We ran HSE06 on monoclinic CsKLiSb in P2₁/m, no. 11 and found that its calculated band gap is 1.6 eV.

We ran HSE12s on cubic Mo₃Sb in Pm-3n, no. 223 and found that its calculated band gap is 0.0 eV.

When tetragonal SrPdCuAsSb in P4/nmm, no. 129 is calculated with HSE06, the calculated band gap is 0.0 eV.

We ran sX-LDA on a (0001) slab of Pt₃Zn₂ (roughly 11 Å in thickness, a {111} face of the cubic parent, outermost platinum substituted with rhodium) and found that its calculated band gap is 0.0 eV.

When tetragonal ordered Ca₃Sn₀.₅Si₀.₅O in P4/mmm, no. 123 is calculated with PBE0, the calculated band gap is 1.0 eV.

When the (100) face of tetragonal BaPdCuSb₂ in P4/nmm, no. 129 (7.0 Å thick layer) is calculated with HSE06, the calculated band gap is 0.0 eV.

When a (10-10) film of RuB (about 12 Å thick) is calculated with HSEsol, the calculated band gap is 0.0 eV.

When the (010) face of monoclinic ordered Cd₀.₆Zn₀.₄S₀.₆Te₀.₄ in Cm, no. 8 (4.2 Å thick layer) is calculated with PBEsol, the calculated band gap is 2.2 eV.

When the (010) face of orthorhombic YSc₂PtGa₃Ge₂ in Amm2, no. 38 (17.8 Å thick layer) is calculated with r2SCAN+SOC, the calculated band gap is 0.0 eV.

When the (110) surface of HfZr2Ag in P4/mmm (4.4 Å film) is calculated with r2SCAN, the calculated band gap is 0.0 eV.

When Ag3Cu2Al3 in R3m is calculated with HSE06, the calculated band gap is 0.0 eV.

As measured, Mo3Al2C (P4132) has a band gap of 0 eV (a metal, no gap). We ran r2SCAN on Mo3Al2C in P4132 and found that its calculated band gap is 0.0 eV.

We ran r2SCANh on Cd2Zn6SeSTe6 in Cm and found that its calculated band gap is 1.8 eV.

When the (100) surface of KInTe2 in I4/mcm (12.8 Å film) is calculated with HISS+SOC, the calculated band gap is 2.2 eV.

We ran HSE06 on the (010) surface of TiWNi2Si2 in P21/m (7.2 Å film) and found that its calculated band gap is 0.0 eV.

When the (10-10) face of hexagonal La₃RhPt₂In₃ in P-62m, no. 189 (6.6 Å thick layer) is calculated with HSE06, the calculated band gap is 0.0 eV.

We ran HSE12s on the (11-20) face of rhombohedral FrLuSe₂ in R-3m, no. 166 (6.2 Å thick layer) and found that its calculated band gap is 2.2 eV.

We ran rVV10 on an atomically thin sheet of monoclinic ordered W₀.₆Mo₀.₄S₁.₄Se₀.₆ in Cm, no. 8 (2 layers thick) and found that its calculated band gap is 0.9 eV.

When the (100) surface of Mg4Zr5 in I4/mmm (4.7 Å film) is calculated with PBEsol, the calculated band gap is 0.0 eV.

In experiments on TiO2 (P42/mnm), the band gap is 3.05 eV (rutile). When rutile TiO2 in P42/mnm is calculated with WC, the calculated band gap is 1.8 eV.

When cubic Cs₂InCrI₆ in Fm-3m, no. 225 is calculated with HSE06 (remark: not the ground state), the calculated band gap is 1.1 eV.

When orthorhombic Nb₄Co₂Ag in Cmmm, no. 65 is calculated with r2SCAN+rVV10, the calculated band gap is 0.0 eV.

When the (11-20) surface of SrGeTeO6 in P312 (10.2 Å film) is calculated with LDA, the calculated band gap is 1.8 eV.

When cubic Nb₆AlSn in Pm-3, no. 200 is calculated with WC, the calculated band gap is 0.0 eV.